First-principles data

## GaCl₂F [#2]
r²SCAN+rVV10 results
calculated energy gap: 3.73 eV

## Y₂Pd₂O₇ [#227]
DFT (r2SCAN) results
enthalpy of formation: -2.15 eV/atom

## CsAu [#218]
DFT (r2SCAN) results
mean atomic volume: 40.4 Å^3/atom
measured: CsAu (Pm-3m): volume = 38.71 Å³/atom (diffraction)

## As₂Te₃ [#161]
r²SCAN+D4 results
density: 5.13 g/cm3
E_compound − E_competing phases: 58 meV per atom
measured: As2Te3 (monoclinic, C2/m): density = 6.25 g/cm³